DFT results

With r²SCAN+rVV10, we obtain for Cr2TiTe4 (space group C2/m) (remark: metallic, and in good metals electrons carry most of the heat) an electronic thermal conductivity by Wiedemann Franz at 300 K (PBEsol) of 7.3 W/(m K), a bulk over shear modulus of 1.62, a longitudinal sound speed of 4.11 km/s, a transverse sound speed of 2.39 km/s, a mean sound speed of 2.66 km/s, a Debye temperature of 271 K and a minimum lattice thermal conductivity of 0.58 W/(m K).

With r²SCAN, we obtain for m-Ni4B3 (remark: metallic, and in good metals electrons carry most of the heat) an electronic thermal conductivity by Wiedemann Franz at 300 K (PBEsol) of 22 W/(m K), a bulk over shear modulus of 2.31, a longitudinal sound speed of 6.97 km/s, a transverse sound speed of 3.65 km/s, a mean sound speed of 4.09 km/s, a Debye temperature of 600 K and a minimum lattice thermal conductivity of 1.9 W/(m K).

With r²SCAN, we obtain for Hf2V3Co (space group R-3m) (remark: metallic, and in good metals electrons carry most of the heat) an electronic thermal conductivity by Wiedemann Franz at 300 K of 21 W/(m K), a bulk over shear modulus of 2.55, a longitudinal sound speed of 5.11 km/s, a transverse sound speed of 2.59 km/s, a mean sound speed of 2.91 km/s, a Debye temperature of 348 K and a minimum lattice thermal conductivity of 0.92 W/(m K).

Calculations on CuPtLa2Ge2 (space group P-6m2, #187) with r²SCAN (remark: metallic, and in good metals electrons carry most of the heat) yield an electronic thermal conductivity by Wiedemann Franz at 300 K of 11 W/(m K), a bulk over shear modulus of 2.29, a longitudinal sound speed of 4.18 km/s, a transverse sound speed of 2.20 km/s, a mean sound speed of 2.46 km/s, a Debye temperature of 258 K and a minimum lattice thermal conductivity of 0.59 W/(m K).

Calculations on ZnRhNiLa (space group R3m, #160) with r²SCAN (remark: metallic, and in good metals electrons carry most of the heat) yield an electronic thermal conductivity by Wiedemann Franz at 300 K of 19 W/(m K), a bulk over shear modulus of 2.41, a longitudinal sound speed of 3.78 km/s, a transverse sound speed of 1.96 km/s, a mean sound speed of 2.19 km/s, a Debye temperature of 244 K and a minimum lattice thermal conductivity of 0.60 W/(m K).

With r²SCAN, we obtain for ordered V3W0.5Mo0.5 (space group Amm2, #38) (remark: metallic, and in good metals electrons carry most of the heat) an electronic thermal conductivity by Wiedemann Franz at 300 K of 31 W/(m K), a bulk over shear modulus of 3.16, a longitudinal sound speed of 5.57 km/s, a transverse sound speed of 2.63 km/s, a mean sound speed of 2.96 km/s, a Debye temperature of 366 K and a minimum lattice thermal conductivity of 1.0 W/(m K).

Calculations on hafnium indium carbide (Hf2InC) (space group R3m, #160) with r²SCAN (remark: metallic, and in good metals electrons carry most of the heat) yield an electronic thermal conductivity by Wiedemann Franz at 300 K of 59 W/(m K), a bulk over shear modulus of 1.40, a longitudinal sound speed of 4.84 km/s, a transverse sound speed of 2.92 km/s, a mean sound speed of 3.23 km/s, a Debye temperature of 370 K and a minimum lattice thermal conductivity of 0.88 W/(m K). When Hf2InC (211 MAX phase, P63/mmc) is measured, the Debye temperature is 330 K (calorimetric).

With r²SCAN, we obtain for SrPd2GeP (space group I4mm) (remark: metallic, and in good metals electrons carry most of the heat) an electronic thermal conductivity by Wiedemann Franz at 300 K of 26 W/(m K), a bulk over shear modulus of 2.20, a longitudinal sound speed of 4.71 km/s, a transverse sound speed of 2.50 km/s, a mean sound speed of 2.80 km/s, a Debye temperature of 314 K and a minimum lattice thermal conductivity of 0.77 W/(m K).

Calculations on Ti3GeC (space group Cmcm) with r²SCAN (remark: metallic, and in good metals electrons carry most of the heat) yield an electronic thermal conductivity by Wiedemann Franz at 300 K (PBEsol) of 28 W/(m K), a bulk over shear modulus of 1.58, a longitudinal sound speed of 7.50 km/s, a transverse sound speed of 4.39 km/s, a mean sound speed of 4.87 km/s, a Debye temperature of 604 K and a minimum lattice thermal conductivity of 1.6 W/(m K).

Calculations on metallic silver (Ag) with r²SCAN (remark: metallic, and in good metals electrons carry most of the heat) yield an electronic thermal conductivity by Wiedemann Franz at 300 K of 410 W/(m K), a bulk over shear modulus of 3.52, a longitudinal sound speed of 3.71 km/s, a transverse sound speed of 1.68 km/s, a mean sound speed of 1.90 km/s, a Debye temperature of 218 K and a minimum lattice thermal conductivity of 0.59 W/(m K). When it is measured, the longitudinal speed of sound is 3.6 km/s (isotropic), the transverse speed of sound is 1690 m/s (fcc), the mean speed of sound is 1.817 km/s (Debye average of CRC Handbook measured speeds) and the Debye temperature is 226 K.

With r²SCAN+rVV10, we obtain for RhSrBaGe (space group R3m, #160) (remark: metallic, and in good metals electrons carry most of the heat) an electronic thermal conductivity by Wiedemann Franz at 300 K (r2SCAN) of 10 W/(m K), a bulk over shear modulus of 3.44, a longitudinal sound speed of 2.68 km/s, a transverse sound speed of 1.23 km/s, a mean sound speed of 1.38 km/s, a Debye temperature of 126 K and a minimum lattice thermal conductivity of 0.27 W/(m K).

Calculations on WV3 (space group Fm-3m, #225) with r²SCAN (remark: metallic, and in good metals electrons carry most of the heat) yield an electronic thermal conductivity by Wiedemann Franz at 300 K of 50 W/(m K), a bulk over shear modulus of 3.30, a longitudinal sound speed of 5.16 km/s, a transverse sound speed of 2.40 km/s, a mean sound speed of 2.70 km/s, a Debye temperature of 333 K and a minimum lattice thermal conductivity of 0.95 W/(m K).

Calculations on Co2ErB2 (space group I4/mmm, #139) with r²SCAN (remark: metallic, and in good metals electrons carry most of the heat) yield an electronic thermal conductivity by Wiedemann Franz at 300 K of 59 W/(m K), a bulk over shear modulus of 1.30, a longitudinal sound speed of 5.96 km/s, a transverse sound speed of 3.67 km/s, a mean sound speed of 4.05 km/s, a Debye temperature of 536 K and a minimum lattice thermal conductivity of 1.5 W/(m K).

With r²SCAN, we obtain for IrRhNiZr (space group Pmmm, #47) (remark: metallic, and in good metals electrons carry most of the heat) an electronic thermal conductivity by Wiedemann Franz at 300 K of 48 W/(m K), a bulk over shear modulus of 2.00, a longitudinal sound speed of 5.43 km/s, a transverse sound speed of 2.97 km/s, a mean sound speed of 3.31 km/s, a Debye temperature of 404 K and a minimum lattice thermal conductivity of 1.1 W/(m K).

With r²SCAN, we obtain for HfPdCuIn (space group F-43m) (remark: metallic, and in good metals electrons carry most of the heat) an electronic thermal conductivity by Wiedemann Franz at 300 K of 30 W/(m K), a bulk over shear modulus of 3.43, a longitudinal sound speed of 4.25 km/s, a transverse sound speed of 1.95 km/s, a mean sound speed of 2.19 km/s, a Debye temperature of 255 K and a minimum lattice thermal conductivity of 0.69 W/(m K).

With r²SCAN, we obtain for CuAu5 (space group P4/mmm) (remark: metallic, and in good metals electrons carry most of the heat) an electronic thermal conductivity by Wiedemann Franz at 300 K of 220 W/(m K), a bulk over shear modulus of 7.92, a longitudinal sound speed of 3.21 km/s, a transverse sound speed of 1.06 km/s, a mean sound speed of 1.20 km/s, a Debye temperature of 141 K and a minimum lattice thermal conductivity of 0.46 W/(m K).